DFT results

formula, space group, case, method, remark, result, experiment
Y3C2, R-3m, "(11-20) surface plane, 5.4 Å thick film", vdW-DF3-opt2, -, calculated band gap 0.00 eV, -
AlCl3, R-3, "ultrathin sheet, 4-layer", rVV10, -, calculated minimum direct band gap 5.226 eV, -
Mg2MnCoNi4N2, I4/mmm, -, DFT (PBEsol), not the ground state; doubtful: two programs disagree under PBEsol, E_Hill 207.2 GPa; max. atomic spin moment m_s 2.417 μB; VRH Poisson's ratio 0.304; polycrystalline longitudinal sound velocity 6.573 km/s, -
HgTe, P3221, "substitutional Sn on the Hg site (Sn_Hg), 1 of 12 replaced", HISS, -, calculated widest band gap in the vicinity of the Fermi level 1.218 eV; calculated energy gap between occupied and unoccupied states 1.218 eV, undoped HgTe (phase not stated): band gap 0.0 eV (zero-gap material)
SrCaLa2In4, R-3m, "substitutional Ga on the In site (Ga_In) (14-fold site), 1 of 16 replaced", r2SCAN-L, -, density of electronic states g(E) within roughly 0.4 eV on either side of the Fermi level 0.664 states/eV per atom, -
Sr2ScAgTe4, P2/m, -, DFT (r2SCAN), -, ΔE_f -1.39 eV atom⁻¹, -
rhombohedral LaFeO3, -, -, optB86b-vdW, -, density of electronic states g(E) within roughly 0.4 eV on either side of the Fermi level 0.626 states/eV per atom; spin polarization near the Fermi level -55.86 %; max. atomic spin moment m_s 3.034 μB, "LaFeO3 (Pnma): ordered moment 4.4 μB (for Fe, 110 K, neutron powder diffraction)"
LaZr2Ga2, I4/mmm, "(100) surface plane, 6.4 Å thick film", r2SCAN+SOC, -, density of electronic states g(E) within roughly 0.2 eV on either side of the Fermi level 1.136 states/eV per atom, -